How well do first-principles methods describe Li4NH (I41/a)?

Volume
- calculated, PBE+D4: 9.625 Å³/atom
- calculated, PBE+D3(BJ): 9.131 Å³/atom
- calculated, SevenNet-0 (machine-learned potential): 9.808 Å³/atom
- calculated, DFT (LDA): 8.971 Å³/atom
- calculated, DFT-r2SCAN: 9.56 Å³/atom
- calculated, DFT-PBE: 9.663 Å³/atom
- calculated, RPBE: 10.32 Å³/atom
- calculated, PET-MAD-S 1.6 (machine-learned potential): 9.599 Å³/atom
- calculated, vdW-DF2: 10.18 Å³/atom
- calculated, WC: 9.819 Å³/atom
- calculated, PBE+D3: 9.386 Å³/atom
- calculated, MACE-MPA-0 (machine-learned potential): 9.793 Å³/atom
- calculated, DFT-PBEsol: 9.464 Å³/atom
- calculated, DFT-HSE06: 9.47 Å³/atom
- measured: 9.79 Å³/atom (293 K, diffraction)

Highest zone-center phonon (calculated without LO-TO splitting)
- calculated, DFT-r2SCAN: 903.8 cm⁻¹
- calculated, DFT-PBE: 891.4 cm⁻¹
- calculated, DFT-PBEsol: 897 cm⁻¹
- calculated, r²SCAN+D4: 907.4 cm⁻¹
- measured: 775 cm⁻¹ (powder, Raman spectroscopy)

Lattice constant c
- calculated, DFT-r2SCAN: 9.832 Å
- calculated, DFT-PBEsol: 9.812 Å
- calculated, DFT-PBE: 9.886 Å
- measured: 9.877 Å (293 K, diffraction)
- measured: 9.918 Å (tetragonal low-temperature phase, 298 K, powder XRD)

Lattice constant a
- calculated, DFT-PBE: 4.843 Å
- calculated, DFT-r2SCAN: 4.832 Å
- calculated, DFT-PBEsol: 4.811 Å
- measured: 4.886 Å (tetragonal low-temperature phase, 298 K, powder XRD)
- measured: 4.877 Å (293 K, diffraction)